Calculated properties

Q: What does r2SCAN meta-GGA give for rock salt BaS?
A: The atomic volume is 33 A^3/atom.
As measured, it has a volume of 32.58 Å³/atom (diffraction).

Q: What does r2SCAN meta-GGA give for the lithium nickel oxide LiNiO2 (I41/amd, tetragonal) (remark: the magnetic order is undecided)?
A: The magnetic moment is 0.2 μ_B/atom.

Q: What does the Hubbard-I limit (on PBEsol, with multiplets scaled as the lanthanides' are) give for ThUSb2As2 (I4/mmm, tetragonal)?
A: The f-ion valence in the Hubbard-I approximation is 4 and the valence-band-to-f charge-transfer energy in the Hubbard-I approximation is 0.2 eV.

Q: What does r2SCAN+rVV10 give for P4N4Br8 (I-4, tetragonal)?
A: The static εr is 4.

Q: What does r2SCAN meta-GGA give for the manganese arsenide MnAs2 (Pnnm, orthorhombic)?
A: The magnetic moment is 0.0 μ_B/atom.

Q: What does GGA-PBEsol give for the neodymium tin antimonide NdSn3Sb5 (P3m1, trigonal)?
A: The formation enthalpy is -0.2 eV/atom.

Q: What does HSE06 hybrid DFT give for the barium palladium chloride BaPdCl4 (I4/mcm, tetragonal)?
A: The calculated bandgap energy is 2.7 eV.

Task: estimate the HSE06 hybrid DFT result for the copper palladium fluoride CuPdF6 (C2, monoclinic).
Answer: calculated bandgap energy 2.5 eV